Simulation summary

YPtSb (F-43m) | HSEsol | calculated bandgap: 0.61 eV; vs experiment: band gap 0.16 eV (high-temperature resistivity)
Ta$_{3}$CrTe$_{4}$Se$_{4}$, two-dimensional (2D) nanosheet | DFT-HSE06 (remark: not the ground state) | calculated bandgap: 0.00 eV
Ba$_{4}$HfZrPb$_{2}$O$_{12}$ (I4/mmm) | HSE06@PBE | calculated bandgap: 1.62 eV
Cs3KBr2I2 (R-3m) | PBEsol+D3(BJ) | calculated bandgap: 4.01 eV
β-Si3N4 (P63/m) | DFT-r2SCAN | calculated bandgap: 4.99 eV; vs experiment: Si3N4 (amorphous): band gap 5.0 eV (approximate value)
NaN3 (C2/m), (100) surface, 11.8 Å film | HSE06@PBE | calculated bandgap: 5.42 eV
GeSb$_{2}$S$_{2}$Te$_{2}$ (R3m) | DFT-PBEsol | calculated bandgap: 0.56 eV
Sr$_{2}$FeH$_{6}$ (Fm$\bar{3}$m), (111)-oriented surface, 4.3 Å thick | DFT-HSE06 (remark: doubtful) | calculated bandgap: 2.57 eV